DFT results

| crystal | space group | experimental value | functional | remark | ΔE_f [eV per atom] |
|---|---|---|---|---|---|
| CoPt2NiSi4 | #6 | - | LDA | doubtful: it includes the strain energy of another functional's geometry | -0.69 |
| CaMg2AsBi | #156 | - | LDA | - | -0.77 |
| Mg3Zn2Cd3Se8 | #6 | - | rSCAN | doubtful: it includes the strain energy of another functional's geometry | -1.03 |
| BiSb3Se2Te4 | #160 | - | LDA | doubtful: it includes the strain energy of another functional's geometry | -0.21 |
| Ge2BiSb3Te8 | #6 | - | r2SCAN | - | 0.03 |
| PbTaCSn | P3m1 | - | SevenNet-l3i5 (machine-learned potential) | - | 0.47 |
| TiWO5 | #31 | - | PBEsol | - | -2.52 |
| Sc3Ga3WO12 | #146 | - | LDA | - | -3.00 |
| RuAl5Cu | P-6m2 | - | SevenNet-l3i5 (machine-learned potential) | - | -0.17 |
| Ti5Mn2Co21 | #164 | - | PBE | - | -0.14 |
| Sn2CGe | P3m1 | - | PBEsol | - | 0.65 |
| In2Ga3P2As3 | #44 | - | vdW-DF-cx | doubtful: it includes the strain energy of another functional's geometry | -0.26 |
| V2Mn3CoGa2 | #160 | - | PBE | doubtful: it includes the strain energy of another functional's geometry | -0.23 |
| Ga2SbCl | #187 | - | MACE-MPA-0 (machine-learned potential) | doubtful: it includes the strain energy of another functional's geometry | -0.26 |
| KTaO3 | R3m | KTaO3 (perovskite, Pm-3m): formation enthalpy -1408 kJ/mol (powder, calorimetry) | PBE | - | -2.66 |
| Hg6S5Se | #156 | - | PBE+rVV10L | doubtful: it includes the strain energy of another functional's geometry | -0.16 |